Computed values

Li2PdGa (F-43m, No. 216) | RPBE | lattice constant a 6.1758 Å
potassium graphite (KC8), axes a < b < c | DFT (r2SCAN) | lattice constant a 4.953 Å | lattice constant b 8.579 Å | lattice constant c 21.206 Å; vs observed: a = 4.94, c = 21.345 Å (KC8 type, on the paper's own axes)
polar orthorhombic (Pca21) Hf0.5Zr0.5O2 with Al on 6.25% of the cation sites, Ga on 6.25% of the cation sites and compensating vacancies on 3.12% of the O sites, stress-free, one quasi-random Hf14Zr14Al2Ga2O62 cell | DFT (r2SCAN) (remark: not checked against measurements; the polar phase is strongly distorted) | lattice constant a 5.270 Å | lattice constant b 5.019 Å | lattice constant c 5.066 Å
zinc blende AlN co-doped with 6.25% Zn and 2.08% Mo on the cation sites, stress-free, one quasi-random Al44Zn3MoN48 cell | DFT (LDA) (remark: not checked against measurements) | lattice constant a 4.361 Å
zinc blende GaN co-doped with 25% Mg and 12.5% Nb on the cation sites, stress-free, one quasi-random Ga30Mg12Nb6N48 cell | DFT (LDA) (remark: not checked against measurements) | lattice constant a 4.551 Å
polar orthorhombic (Pca21) ZrO2 with Gd on 12.5% of the cation sites and F on 6.25% of the anion sites, stress-free, one quasi-random Zr28Gd4O60F4 cell | DFT (r2SCAN) (remark: not checked against measurements) | lattice constant a 5.323 Å | lattice constant b 5.123 Å | lattice constant c 5.165 Å
TiO2:In,H (rutile, 1 In_Ti + 1 H_i in 8 f.u.), lowest arrangement found, stress-free, space group P1, the ideal rutile cell's axes a ≤ b | r2SCAN+rVV10 (remark: not checked against measurements) | lattice constant a 4.584 Å | lattice constant b 4.708 Å | lattice constant c 3.001 Å | volume per formula unit 32.38 Å³ | largest deviation of a cell angle from 90° 1.5 degrees
rock salt Al0.67Sc0.33N with Y on 4.17% of the cation sites, stress-free, one quasi-random Al30Sc16Y2N48 cell | DFT (LDA) (remark: not checked against measurements) | lattice constant a 4.219 Å
In-doped layered hexagonal AlN (8.33% of cation sites, layers held flat), clamped to the wurtzite phase's (0001) plane at +1% biaxial strain, one quasi-random Al44In4N48 cell | DFT (LDA) (remark: not checked against measurements) | lattice constant a 3.152 Å | lattice constant c 4.421 Å
YPd (Cmcm, No. 63), axes a < c < b | DFT (r2SCAN) | lattice constant a 3.732 Å | lattice constant b 10.485 Å | lattice constant c 4.561 Å
A15 Mo3Ga | DFT (r2SCAN) | lattice constant a 4.939 Å; vs observed: a = 4.944 Å (A15)
RP-structured Ca4Hf3O10, stress-free, space group P21/c, the ideal Ruddlesden-Popper cell's axes a ≤ b | r2SCAN+rVV10 (remark: the Ruddlesden-Popper cell can't hold tilts that may lower it) | lattice constant a 3.997 Å | lattice constant b 3.997 Å | lattice constant c 27.809 Å | volume per formula unit 221.98 Å³
CaSn3 (Pm-3m, No. 221) | DFT (PBEsol) (remark: the lattice has imaginary phonons at 295 K in one or more functionals) | lattice constant a 4.689 Å; vs observed: a = 4.74 Å (cP4)
zinc blende AlN co-doped with 33.3% Ca and 16.7% V on the cation sites, stress-free, one quasi-random Al24Ca16V8N48 cell | DFT (r2SCAN) (remark: not checked against measurements) | lattice constant a 4.664 Å
LuCoC2 (Amm2, No. 38), axes a < b < c | RPBE | lattice constant a 3.495 Å | lattice constant b 4.500 Å | lattice constant c 5.983 Å; vs observed: a = 3.421, b = 4.488, c = 5.989 Å (295 K, powder X-ray diffraction, on the paper's own axes)
rutile-phase TiO2 containing 1 Ba and 2 Ta in place of Ti atoms per 16 formula units, lowest arrangement found, stress-free, space group P1, the ideal rutile cell's axes a ≤ b | DFT (LDA) (remark: not checked against measurements; the rutile cell is partly reconstructed; the rutile cell can't hold a distortion that may lower it) | lattice constant a 4.612 Å | lattice constant b 4.653 Å | lattice constant c 3.009 Å | volume per formula unit 32.27 Å³ | largest deviation of a cell angle from 90° 1.3 degrees
nitrogen-doped polar orthorhombic HfO2 (space group Pca2_1), N on 3.12% of anion sites, compensating V_O on 1.56% of O sites, (111) film at +2% biaxial strain, Hf32O61N2 cell | DFT (PBEsol) (remark: not checked against measurements) | lattice constant a 5.281 Å | lattice constant b 5.061 Å | lattice constant c 5.086 Å
Sr and Zr co-doped wurtzite AlN (12.5% and 12.5% of cation sites, respectively), stress-free, one quasi-random Al36Sr6Zr6N48 cell | hybrid DFT (HSE06) (remark: not checked against measurements) | lattice constant a 3.279 Å | lattice constant c 5.161 Å
aluminum nitride (P6_3mc, No. 186), wurtzite structure, under a constant hydrostatic pressure of 8 GPa | RPBE | lattice constant a 3.107 Å | lattice constant c 4.970 Å
Er-substituted polar orthorhombic ZrO2 with Er on 6.25% of cation sites and 1.56% of the O sites vacant to compensate it, (001) film at 0% biaxial strain, one quasi-random Zr30Er2O63 cell | r2SCAN+rVV10 (remark: not checked against measurements) | lattice constant a 5.279 Å | lattice constant b 5.075 Å | lattice constant c 5.110 Å
La-doped layered hexagonal AlN (8.33% of cation sites, layers held flat), stress-free, one quasi-random Al44La4N48 cell | r2SCAN+rVV10 (remark: not checked against measurements) | lattice constant a 3.366 Å | lattice constant c 4.331 Å
Y-substituted polar orthorhombic ZrO2 with Y on 6.25% of cation sites and 1.56% of the O sites vacant to compensate it, (001) film at +3% biaxial strain, one quasi-random Zr30Y2O63 cell | DFT (PBEsol) (remark: not checked against measurements) | lattice constant a 5.423 Å | lattice constant b 5.218 Å | lattice constant c 5.012 Å
Ba-doped SrTiO3 perovskite (4 Ba replacing Sr per 8 f.u.), one quasi-random cell, (001) film at 0% biaxial strain, space group Cc, pseudocubic axes a ≤ b | r2SCAN+rVV10 (remark: not checked against measurements; for one orientation of the dopants) | lattice constant a 3.950 Å | lattice constant b 3.950 Å | lattice constant c 3.952 Å | volume per formula unit 61.67 Å³ | mean bond angle at the anions that join octahedra 174.0 degrees | largest deviation of a cell angle from 90° 0.1 degrees
rock salt-type AlN:Be,Si (12.5% Be, 12.5% Si, relative to all cations), stress-free, one quasi-random Al36Be6Si6N48 cell | r2SCAN+rVV10 (remark: not checked against measurements) | lattice constant a 3.991 Å
anatase-phase TiO2 with 2 Sc substituted for Ti and 1 O atom removed in a cell of 16 formula units, lowest arrangement found, stress-free, space group Pm, the ideal anatase cell's axes a ≤ b | DFT (PBEsol) (remark: not checked against measurements) | lattice constant a 3.780 Å | lattice constant b 3.793 Å | lattice constant c 9.725 Å | volume per formula unit 34.86 Å³ | largest deviation of a cell angle from 90° 0.2 degrees
w-GaN:Sc with Sc at 33.3% of cation sites, (0001) film at -2% biaxial strain, one quasi-random Ga32Sc16N48 cell | DFT (PBEsol) (remark: not checked against measurements) | lattice constant a 3.233 Å | lattice constant c 5.299 Å
L12 TiRh3 | DFT (PBEsol) | lattice constant a 3.800 Å; vs observed: a = 3.821 Å (AuCu3 type)
zinc blende AlN co-doped with 8.33% Ca and 8.33% Hf on the cation sites, stress-free, one quasi-random Al40Ca4Hf4N48 cell | DFT (LDA) (remark: not checked against measurements) | lattice constant a 4.451 Å
wurtzite AlN with Ca on 12.5% of the cation sites and compensating vacancies on 4.17% of the N sites, stress-free, one quasi-random Al42Ca6N46 cell | DFT (PBEsol) (remark: not checked against measurements) | lattice constant a 3.186 Å | lattice constant c 5.016 Å
polar o-phase of HfO2 (Pca2₁), (011) film at +1% biaxial strain | DFT (r2SCAN) (remark: not checked against measurements) | lattice constant a 5.299 Å | lattice constant b 5.032 Å | lattice constant c 5.068 Å
L12 ScPt3 (Pm-3m, No. 221) | DFT (PBEsol) | lattice constant a 3.952 Å; vs observed: a = 3.954 Å (Cu3Au type)
Hf0.5Zr0.5O2:(Y,Ta) in the polar Pca2₁ phase, on 3.12% and 3.12% of cation sites respectively, stress-free, one quasi-random Hf15Zr15YTaO64 cell | r2SCAN+rVV10 (remark: not checked against measurements) | lattice constant a 5.254 Å | lattice constant b 5.045 Å | lattice constant c 5.068 Å